Calculated properties

## Ti3CN2 (P-3m1), -0.8% biaxial strain in the (0001) plane
PBE results
volume: 9.7 Å^3/atom

## PbCaRu2O6 (I-42m)
MACE-MPA-0 (machine-learned potential) results
volume: 12.3 Å^3/atom

## Cu2ZnSnSe4 (CZTSe) (Aem2)
LDA results
volume: 22.3 Å^3/atom
experiment: Cu2ZnSnSe4 (I-42m): volume = 22.93 Å³/atom (diffraction)

## K2Ta4Cr2O13 (C2/m)
PBE+U results
volume: 14.8 Å^3/atom

## LiGaAsCl (I212121), at 1.5 GPa
RPBE results
volume: 23.8 Å^3/atom

## In7N2P3As2 (Cm), -1.5% biaxial strain in the (010) plane
PBEsol results
volume: 22.2 Å^3/atom

## CdZn3O4 (Cm), +2% uniaxial strain along [100]
PBE results
volume: 13.6 Å^3/atom

## YN (yttrium nitride) (P4/nmm)
WC results
volume: 15.1 Å^3/atom
experiment: YN (Fm-3m): volume = 14.65 Å³/atom (diffraction)

## Mn3Ni5 (Im-3m)
MEAM (force field) results
volume: 11.5 Å^3/atom

## WCr3O8 (Pm), -1.5% biaxial strain in the (001) plane
PBE results
volume: 11.1 Å^3/atom

## zinc-blende GaN (F-43m), +1.5% uniaxial strain along [111]
PET-MAD-S 1.6 (machine-learned potential) results
volume: 11.5 Å^3/atom
experiment: unstrained GaN (P63mc): volume = 11.52 Å³/atom (diffraction)

## Ti3GeO8 (Pm), +1% uniaxial strain along [010]
PBEsol results
volume: 16.2 Å^3/atom

## WGeSi (I4mm), -1.5% biaxial strain in the (001) plane
PBE results
volume: 14.2 Å^3/atom

## LiAg3H4F8 (R-3m)
PET-MAD-S 1.6 (machine-learned potential) results
volume: 12.4 Å^3/atom

## ordered Mg0.375Zn0.625O (P3m1), P3m1 order with 25% unlike pairs
rigid-ion Morse (force field) results
volume: 11.8 Å^3/atom

## Sc2BiAlO6 (R3)
MACE-MPA-0+D3(BJ) (machine-learned potential) results
volume: 12.0 Å^3/atom

## ordered Ta0.5Nb0.5C (P-6m2), at 5 GPa, started as P-6m2
PBE results
volume: 12.9 Å^3/atom

## ordered Sr0.5Ca0.5O (P-6m2), +1% uniaxial strain along [1-100]
PBEsol results
volume: 15.2 Å^3/atom

## ordered Zr0.5Ti0.5Ir2 (F-43m), at 20 GPa
PBEsol results
volume: 15.1 Å^3/atom

## K5RbS6 (Amm2)
PBE results
volume: 32.2 Å^3/atom

## HfTaMoC3 (P-3m1), P-3m1 order with 33% unlike pairs
MACE-MPA-0 (machine-learned potential) results
volume: 11.3 Å^3/atom

## CaLaV3O7 (P21)
PBE+U results
volume: 14.6 Å^3/atom

## Sr2ZnTeO6 (C2/m)
PET-OMat-S (machine-learned potential) results
volume: 13.1 Å^3/atom

## YPt2InP (P4/nmm), at 15 GPa
PBEsol results
volume: 17.5 Å^3/atom